At the DFT (PBEsol) level, AgCrSeTe in R3m, rhombohedral (at 8 GPa) shows a volumetric mass density of 7.351 g/cm3, a nearest-neighbor distance averaged over all atoms of 2.450 Å, a shortest Ag–neighbor distance in the first coordination shell of 2.568 Å and a (V − V_0)/V_0 of -21.03 %. At the DFT-LDA level, GaB₅N₄P₂ in Cm, monoclinic shows an electron band mass of 0.88 m₀. According to DFT (PBEsol), MgFeO₂ in Pmmm, orthorhombic (+1% biaxial strain in the (001) plane, other dimensions held) has a maximum atom-resolved spin moment of 3.381 Bohr magnetons. According to DFT (PBEsol), ZnAl₂SnN₄ in Pm, monoclinic has a formation energy per atom of -0.7 eV atom⁻¹. According to PBE+U, RbHgMnF₆ in Imma, orthorhombic has a cell length a of 7.384 Å, a b lattice parameter of 7.947 Å and a lattice parameter c of 10.33 Å. At the revTPSS level, BaCaSn₂O₆ in P4/mmm, tetragonal (remark: doubtful) shows a hole conductivity effective mass (directional harmonic mean) of 1.699 m₀. According to DFT (PBE), CsCl-type CsAu in Pm3̄m, cubic (+2.4% uniaxial strain along [001], other dimensions held) (remark: doubtful) has an electron band mass of 0.28 m₀. According to DFT-LDA, TiVO₄ in Cmmm, orthorhombic has an average DOS within approximately ±0.2 eV of the Fermi level of 0.511 states/eV per atom, a spin polarization P close to the Fermi level of 88.83 % and a maximum atom-resolved spin moment of 0.891 Bohr magnetons. According to AM05, Mg₂CdZnO₄ in P4mm, tetragonal has an electron band mass of 0.23 m₀. According to DFT (PBEsol), NaLiTa2O6 in R32 has a hole conductivity effective mass (directional harmonic mean) of 2.442 m₀, a Voigt–Reuss–Hill shear modulus of 84.31 GPa, an isotropic Young's modulus in the Voigt–Reuss–Hill (VRH) scheme of 212.4 GPa, a C11 of 275.1 GPa and a C12 of 60.41 GPa. According to DFT (PBE), LaBiAl₂O₆ in I4̄2m, tetragonal (remark: doubtful) has a hole conductivity effective mass (directional harmonic mean) of 1.316 m₀. According to DFT (PBE), SnSi₂Ge₃ in P3m1, trigonal (-0.8% biaxial strain in the (11-20) plane) has an E_strained − E_unstrained of 1.523 meV/atom and an average in-plane stress (σ_xx + σ_yy)/2 (tensile > 0) of -1.151 GPa. At the PBE0 level, ordered GaAs₀.₈Sb₀.₂ in R3m, rhombohedral shows a computed electronic band gap of 1.2 eV. At the DFT (PBEsol) level, beta-quartz GeO₂ shows an electron band mass of 0.39 m₀. At the DFT (PBEsol) level, bcc Bi shows a cell volume per atom of 30 Å^3/atom. In the lab, Bi (R-3m) shows a volume of 34.99 Å³/atom (4 K, diffraction). According to r2SCAN meta-GGA, Hg₂MgZn₃Se₆ in Cc, monoclinic has a computed electronic band gap of 1.1 eV.